Simulation summary

LAK run on Ni2OSe (P4/mmm) (remark: doubtful) finished: average volume per atom = 13.9 Å³/atom
PET-OMat-S (machine-learned potential) run on Ta3MoO8 (Immm), at 20 GPa finished: average volume per atom = 11.3 Å³/atom
PBE run on zinc-blende GeSi (F-43m) finished: average volume per atom = 21.9 Å³/atom
SevenNet-l3i5 (machine-learned potential) run on N2TiW (P4/mmm) finished: average volume per atom = 10.0 Å³/atom
PBEsol run on GeNiPt3Si3 (Pm), external pressure of 4 GPa finished: average volume per atom = 14.2 Å³/atom
SCAN run on AlIn5P6 (P-4m2) finished: average volume per atom = 24.6 Å³/atom
rigid-ion Morse (force field) run on NiO (R-3m), +1.2% (11-20) biaxial strain finished: average volume per atom = 9.3 Å³/atom [experiment: unstrained NiO (Fm-3m): volume = 9.08 Å³/atom (diffraction)]
r2SCAN run on tetragonal AuBr3Cs perovskite (I4/mmm) finished: average volume per atom = 34.9 Å³/atom
MACE-MPA-0 (machine-learned potential) run on N2NbTa (C2/m), external pressure of 3 GPa finished: average volume per atom = 11.2 Å³/atom
PBEsol run on wurtzite GaN, -1.5% (0001) biaxial strain finished: average volume per atom = 11.1 Å³/atom [experiment: unstrained GaN (P63mc): volume = 11.52 Å³/atom (diffraction)]
MEAM (force field) run on wurtzite AlN, -0.8% (10-10) biaxial strain finished: average volume per atom = 10.4 Å³/atom [experiment: unstrained AlN (P63mc): volume = 10.43 Å³/atom (diffraction)]
PBEsol run on N6Nb4VZr (P3m1) finished: average volume per atom = 10.4 Å³/atom